First-principles data

| Crystal | Space group | System | measured | Functional | B_0 [GPa] |
|---|---|---|---|---|---|
| BeCdSSe | R3m | - | - | PBEsol | 66 |
| GaAl2P3 | I-4m2 | on the lattice of GaAl2As3 | - | r2SCAN | 53 |
| In4GaP5 | R3m | - | - | PET-MAD-S 1.6 (machine-learned potential) | 67 |
| RuNbO4 | Cmmm | - | - | SevenNet-0 (machine-learned potential) | 219 |
| Ir | - | - | bulk modulus = 370.37 GPa (cubic, 298 K) | MEAM (force field) | 372 |
| L10 PdZn | P4/mmm | - | - | RPBE | 128 |
| NbMo | Pm-3m | on the lattice of WMo | - | PET-OMat-S (machine-learned potential) | 271 |
| Ag2Cu2In3Sn | Pmm2 | - | - | PET-OMat-S (machine-learned potential) | 56 |
| Li3Zn | Fm-3m | on the lattice of Li3Au | - | PBEsol | 31 |
| Zn6S4SeTe | P3m1 | - | - | SevenNet-0 (machine-learned potential) | 63 |
| BP | P-6m2 | - | BP (F-43m): bulk modulus = 172 GPa | r2SCAN+rVV10 | 71 |
| HfNbAl3C4 | P-6m2 | - | - | PET-OMat-S (machine-learned potential) | 196 |
| wurtzite GaSb | P6_3mc | on the lattice of AlSb | unstrained GaSb (zincblende, F-43m): bulk modulus = 56 GPa | AM05 | 47 |
| TaTiSi2 | Pmmm | - | - | PBE | 154 |
| KMnAs | P4/nmm | - | - | r2SCAN | 30 |
| InGaAlN3 | P3m1 | - | - | PET-MAD-S 1.6 (machine-learned potential) | 175 |
| In4P3As | I-42m | - | - | PBEsol | 64 |
| InBi | P4/nmm | - | - | LDA | 41 |
| Ge2SSe | R-3m | - | - | PET-MAD-S 1.6 (machine-learned potential) | 57 |
| CrPbO4 | Cmmm | - | CrPbO4 (P21/c): bulk modulus = 57 GPa (powder, 295 K, X-ray diffraction in a diamond cell) | MACE-MPA-0 (machine-learned potential) | 145 |
| FeCo2PtNi4 | P4mm | - | - | MACE-MPA-0 (machine-learned potential) | 205 |
| In3PAs2 | Cmc2_1 | - | - | GFN1-xTB (tight binding) | 58 |
| VMn | Pm-3m | - | - | PBEsol | 266 |
| CaZrAl8 | C2/m | - | - | PET-OMat-S (machine-learned potential) | 65 |
| AuAgSn2 | P3m1 | - | - | SevenNet-l3i5 (machine-learned potential) | 63 |
| Hf4WC5 | R-3m | - | - | MACE-MPA-0 (machine-learned potential) | 312 |
| Fe3CoNi8 | Pmmm | - | - | EAM (force field) | 159 |
| B2PN | P-4m2 | - | - | PET-OMAD-S (machine-learned potential) | 222 |
| Co5Zn8 | I-43m | - | - | PET-OMat-S (machine-learned potential) | 123 |
| CaBaHf2O6 | P4/mmm | - | - | PBE | 162 |
| TiPtNi2Si4 | Pm | - | - | PET-OMat-S (machine-learned potential) | 150 |
| Li5AgCl6 | C2/m | - | - | PET-OMAD-S+D3(BJ) (machine-learned potential) | 43 |